## Zr2VMoGa2 [No. 115]
HSE results
volume: 17.3 Å³ per atom

## RbMg4P2As [P4/mmm], +3.6% uniaxial strain along [100], other dimensions held
r²SCAN results
remark: without LO-TO splitting
highest zone-center phonon frequency: 359 cm⁻¹

## La2B3C [No. 44]
MS0 results
density of states within about 0.2 eV of the Fermi level: 0.361 states/eV per atom

## Hg2CuSbS4 [No. 121]
r²SCAN+SOC results
calculated band gap: 0.51 eV

## Li3Ga [No. 225]
MS2 results
volume: 15.7 Å³ per atom

## MgAcSnBr [R-3m]
vdW-DF2 results
volume: 36.0 Å³ per atom

## CsNaPdH2 [I4mm], -1.5% biaxial strain in the (001) plane
r²SCAN results
energy relative to the unstrained cell: 1.241 meV/atom
mean in-plane stress, positive in tension: -0.602 GPa

## SrMgSSe [No. 160]
HSE06+BSE results
refractive index at 589 nm with excitons: 2.545

## Ta4Nb3 [No. 139]
r²SCAN results
formation energy: 0.00 eV per atom

## SrCaPBr [No. 160]
GGA-PBEsol results
elastic Debye temperature: 267.9 K

## CaInAlCl6 [No. 149]
r²SCAN results
remark: doubtful
hole mass (harmonic mean over directions): 0.798 m_e

## YAgTe2 [No. 164]
WC results
mean electron effective mass: 0.48 electron masses

## MgMnPt2 [No. 65]
r²SCAN+rVV10 results
net magnetic moment: 1.13 μB per atom

## Mg5Y [Cmmm]
MS-PBEl results
volume: 25.0 Å³ per atom

## AgSeO3 [No. 11]
GGA-PBEsol results
bulk modulus: 82 GPa

## CdSbP [C2]
HSE results
calculated smallest direct gap: 1.306 eV
hole mass (harmonic mean over directions): 0.179 m_e

## zinc cyanamide [No. 166]
PET-OMat-S (machine-learned potential) results
volume: 11.0 Å³ per atom
measured: ZnCN2 (I-42d): volume 13.16 Å³/atom (293 K, diffraction)

## Ta3Pd2 [I4/mmm], -2% biaxial strain in the (001) plane
r²SCAN-L results
remark: doubtful
energy relative to the unstrained cell: 10.94 meV/atom

## Li3NbSe3Te [No. 160]
HSE results
calculated band gap: 2.81 eV

## TbAgTe2 [No. 113]
GGA-PBEsol results
volume: 28.5 Å³ per atom

## LaAg2Al2 [I4/mmm], on the lattice of LaAg2Sn2
GGA-PBEsol results
density of states within about 0.2 eV of the Fermi level: 0.844 states/eV per atom
Drude plasma energy (mean over directions): 4.736 eV
Drude plasma energy (in the basal plane): 4.683 eV
Drude plasma energy (along c): 4.842 eV
resistivity times mean free path, ρλ (mean over directions): 11.81 10⁻¹⁶ Ω m²
resistivity times mean free path, ρλ (in the basal plane): 11.76 10⁻¹⁶ Ω m²

## BaRuCuGe2 [No. 119]
r²SCAN results
resistivity at 300 K: 38.3 μΩ cm

## ε-indium monoselenide, -3% uniaxial strain along [0001]
r²SCAN+D3(BJ) results
volume: 28.9 Å³ per atom

## TlGaS2 [I4/mcm]
GGA-PBEsol results
lowest optical phonon at the zone centre (negative if imaginary): -52.37 cm⁻¹

## Mn4Rh4Bi3Sb [No. 215]
GGA-PBEsol results
net magnetic moment: 1.15 μB per atom

## AlSbO3 [No. 160]
HSE results
formation energy: -2.13 eV per atom

## VNbC [No. 160]
HISS+SOC results
volume: 12.3 Å³ per atom

## MgHg3ZnTe5 [R3m], +2.4% uniaxial strain along [11-20]
GGA-PBEsol results
lowest optical phonon at the zone centre (negative if imaginary): 16.67 cm⁻¹

## Mn2FeSi [No. 216]
HSE results
remark: not the ground state; doubtful
lowest optical phonon at the zone centre (negative if imaginary): 153.6 cm⁻¹

## AlB [No. 166]
r²SCAN results
density of states within about 0.2 eV of the Fermi level: 0.182 states/eV per atom
mean Fermi velocity: 13.76 10⁵ m/s
shear modulus (Hill average): 97.06 GPa
Young's modulus (Hill average): 239.4 GPa
elastic constant C11: 388.0 GPa
elastic constant C12: 61.16 GPa

## RbNaZn2Sb2 [No. 164]
GAM results
elastic Debye temperature: 194.4 K

## Z-phase TaCrN [No. 129]
GGA-PBEsol results
remark: without LO-TO splitting
highest zone-center phonon frequency: 591 cm⁻¹